Simulation summary

* SrCaSn₃O₈ (Cm, #8): HSE06 transverse speed of sound in a polycrystal 3.021 km/s, elastic Debye temperature 414.1 K
* IrRhZnSi (F-43m): PET-MAD-S 1.6 (machine-learned potential) lowest optical phonon at the zone centre (negative if imaginary) 171.1 cm⁻¹
* In₄GaSb₅ (I4̄, #82): HSE06 calculated smallest direct gap 0.337 eV, hole mass (harmonic mean over directions) 0.048 m_e; vs experiment: Ga0.2In0.8Sb (alloy, F-43m): band gap 0.23 eV (polycrystal, 300 K, electrical and optical)
* BaSrSnS₄ (Ama2, #40): r²SCAN formation energy -1.7 eV/atom
* NaYO₂ (P6₃/mmc, #194): LDA volume 13 Å³/atom; vs experiment: NaYO2 (C2/c): volume 13.62 Å³/atom (diffraction)
* Ag₂HSeI (P2₁/m, #11), fixed K₂HSeI cell: r²SCAN (remark: doubtful: a control may not isolate what it is meant to, or may not be quite as described) mean electronic relative permittivity 3.793
* Ca₂ZnNi₂ (Immm, #71), +1.6% biaxial strain in (100), no Poisson relaxation: HSEsol density of states within about 0.2 eV of the Fermi level 0.379 states/eV per atom, energy relative to the unstrained cell 3.640 meV/atom, mean in-plane stress, positive in tension 1.932 GPa
* HfCuNiAl (P6₃mc, #186): r²SCAN+SOC density of states within about 0.2 eV of the Fermi level 0.521 states/eV per atom